Computed values

compound & space group & method & formation energy from the elements [eV per atom] & experiment \\
\hline
Cu$_{2}$VO$_{5}$ & Pnnm, orthorhombic & r²SCAN+U & -1.34 & - \\
BaZn(BO3)F & P-6 & DFT (r2SCAN) & -2.81 & - \\
CaZn2N2 & P-3m1 & DFT (r2SCAN) & -0.53 & - \\
Zn$_{2}$TeSe & P$\bar{4}$m2, tetragonal & HSEsol & -0.70 & - \\
MgHgS$_{2}$ & Pmn2$_{1}$, orthorhombic & r²SCAN+rVV10 & -0.92 & - \\
SrZrNi$_{2}$As$_{2}$ & P$\bar{3}$m1, trigonal & r²SCAN+rVV10 & -0.96 & - \\
pyrite-type PdN$_{2}$ & Pa$\bar{3}$, cubic & DFT (r2SCAN) & 0.42 & - \\
Co$_{2}$MnGe & Pmn2$_{1}$, orthorhombic & DFT (r2SCAN) & -0.11 & Co2MnGe (Fm-3m): formation enthalpy -0.3275 eV/atom (powder, 298 K, high-temperature direct synthesis calorimetry) \\
Zr$_{2}$CuSi & P2$_{1}$/m, monoclinic & DFT (r2SCAN) & -0.51 & - \\
MgAl & I4$_{1}$/amd, tetragonal & DFT (r2SCAN) & 0.03 & - \\
HoNiGe & Pnma, orthorhombic & DFT (r2SCAN) & -0.85 & - \\
La4BiTe3 & I4/mmm & r²SCAN+rVV10 & -1.72 & - \\